DFT-LDA gives Hf3ZrCN3 (R3m) (+1% uniaxial strain along [0001]) a computed band gap of 0.00 eV.
GGA-PBEsol gives CuNiBC (Amm2) an average volume per atom of 8.3 Å^3/atom.
PET-MAD-S 1.6 (machine-learned potential) predicts that Nb$_4$Ta$_2$AsP$_5$ (Cm) has a formation enthalpy of -1.02 eV/atom.
GGA-PBE gives AlGa$_5$N$_6$ (Cm) ((001)-plane biaxial strain: +1.5%) a computed lowest direct bandgap of 1.839 eV.
GGA-PBEsol gives KLiTe2 (P63/mmc) (at 1.5 GPa) (remark: without LO-TO splitting) a highest-frequency Γ mode without LO–TO splitting of 203 1/cm.
PBE+D3(BJ) predicts that ordered In$_{0.75}$Ga$_{0.25}$Te$_{0.5}$Se$_{0.5}$ (P3m1) (+0.8% [11$\bar{2}$0] uniaxial strain) has a unit-cell parameter a of 4.121 angstrom, a c of 16.89 angstrom, a crystal density of 5.503 g/cm3, an average nearest-neighbour interatomic distance of 2.709 angstrom, a shortest bond length from Se to its first coordination sphere of 2.584 angstrom and a maximum first-shell bond length around selenium of 2.684 angstrom.
GGA-PBEsol predicts that CdPbS$_2$ (P3m1) (4 GPa) has a conduction-band effective mass of 0.36 m0.
GGA-PBE predicts that fcc nickel has an average volume per atom of 10.9 Å^3/atom. As measured, Ni (Fm-3m) has a volume of 10.94 Å³/atom (diffraction).
r2SCAN+D4 predicts that Al$_3$BAs$_4$ (P$\bar{4}$3m) has a Voigt–Reuss–Hill shear modulus of 55.34 GPa, a Hill-averaged Young's modulus of 137.0 GPa, a c$_{11}$ of 140.3 GPa, a c$_{12}$ of 60.49 GPa and a c$_{44}$ of 68.90 GPa.
SevenNet-l3i5 (machine-learned potential) gives hafnium diboride (P6/mmm) (same cell size and shape as TiB$_2$) a c$_{44}$ of 251.1 GPa, a ν (Hill average) of 0.255, a longitudinal wave speed c$_L$ in a polycrystal of 7.633 km/s, a v$_t$ (polycrystal) of 4.379 km/s and a Debye temperature (elastic) of 707.3 K. When unstrained HfB2 (AlB2 type, P6/mmm) is measured, the Poisson's ratio is 0.12. When unstrained HfB2 (P6/mmm) is measured, the Debye temperature is 550 K.
SevenNet-0 (machine-learned potential) predicts that GeSnO$_3$ (Pm$\bar{3}$m) (remark: without LO-TO splitting) has a highest-frequency Γ mode without LO–TO splitting of 785 1/cm.
PET-OMAD-S (machine-learned potential) gives Sn$_2$GePb (Pmm2) an average volume per atom of 33.2 Å^3/atom.
GGA-PBE gives ordered Mg$_{0.5}$Zn$_{0.5}$Ga$_2$O$_4$ (F$\bar{4}$3m) ((110)-plane biaxial strain: +2.4%) an elastic strain energy of 11.55 meV per atom and an average in-plane stress (σ$_{xx}$ + σ$_{yy}$)/2 (tensile > 0) of 7.219 GPa.
MACE-MPA-0 (machine-learned potential) predicts that Ni$_3$Co$_2$Si$_{10}$ (R$\bar{3}$m) has a c$_{44}$ of 53.29 GPa.
PET-OMAD-S+D3(BJ) (machine-learned potential) predicts that ordered W$_{0.75}$Mo$_{0.25}$S$_{1.5}$Te$_{0.5}$ (Pm) ((001)-plane biaxial strain: +0.75%) has an average volume per atom of 18.5 Å^3/atom.
GGA-PBE gives InY$_2$N$_3$ (C2/m) (remark: doubtful: it includes the strain energy of another functional's geometry) a total-energy difference E − E(ordered Immm) of -1.832 meV per atom.
HSE06@PBE gives Li2W2O7 (P-1) (+1% biaxial strain in the (001) plane) a computed lowest direct bandgap of 5.436 eV. Experimentally, unstrained Li2W2O7 (P-1) has an optical gap of 4.03 eV (powder, absorption onset in UV-Vis diffuse reflectance).
GGA-PBE predicts that CdSn$_2$SeTe$_2$ (P2$_1$/m) (same cell size and shape as Sn$_2$GeSeTe$_2$) has an average nearest-neighbour interatomic distance of 3.034 angstrom and a mean bond length between the Cd site and its 6 nearest neighbours of 2.997 angstrom.
GGA-PBE predicts that CsYMoWO8 (P3m1) (remark: without LO-TO splitting) has a highest-frequency Γ mode without LO–TO splitting of 965 1/cm.
GGA-PBEsol predicts that In$_2$GaN$_3$ (P3m1) (remark: doubtful: it includes the strain energy of another functional's geometry) has a formation enthalpy of -0.13 eV/atom.
MACE-MPA-0 (machine-learned potential) gives LaYO3 (P3m1) (-1% uniaxial strain along [0001]) an elastic strain energy of 0.460 meV per atom and a uniaxial normal stress (compression negative) of -0.966 GPa.
PET-OMAD-S (machine-learned potential) gives Pb3Se2Te (Immm) an average volume per atom of 30.1 Å^3/atom.
PET-OMat-S (machine-learned potential) predicts that In$_2$ScYN$_4$ (Fmmm) has a formation enthalpy of -0.77 eV/atom.
GGA-PBEsol predicts that Al$_2$B$_3$N$_5$ (R3m) (same cell size and shape as Sb$_2$B$_3$N$_5$) has an average nearest-neighbour interatomic distance of 1.660 angstrom and a d$_{avg}$ (Al site to first-shell neighbours) of 1.955 angstrom.